Computed values

α-TeO2 (P41212), -3% biaxial strain in the (110) plane, other dimensions held / DFT (r2SCAN) / calculated minimum direct band gap: 3.417 eV [experiment: unstrained TeO2 (alpha-TeO2 (paratellurite), P41212): smallest direct gap = 3.79 eV (powder, diffuse reflectance spectroscopy)]